Calculated properties

According to DFT-HSE06, cubic Ca₃AsN has a calculated bandgap energy of 1.50 eV. At the DFT-r2SCAN level, LiAlSiI4Br4 [P213] shows an atomic volume of 37.8 Å³/atom. According to DFT-r2SCAN, CrCoAs [P6̄2m, hexagonal] has a formation enthalpy of -0.22 eV per atom. At the r2SCAN+rVV10 level, copper hydroxyfluoride (Cu(OH)F) [Cc, monoclinic] shows a net magnetization of 0.00 Bohr magnetons per atom. According to DFT-PBE, CsCl-type CsI [Pm-3m] has an atomic volume of 50.8 Å³/atom. Measurements on it find a volume of 47.62 Å³/atom (diffraction). According to DFT-r2SCAN, Mn₃Ni₃SbAs₂ [Imm2, orthorhombic] has an atomic volume of 15.5 Å³/atom. According to DFT-HSE06, Sr₂IrTaO₆ [I4/m, tetragonal] has a calculated bandgap energy of 3.01 eV. At the r2SCAN+rVV10 level, Li2SrPb [Fm-3m] shows an atomic volume of 23.4 Å³/atom.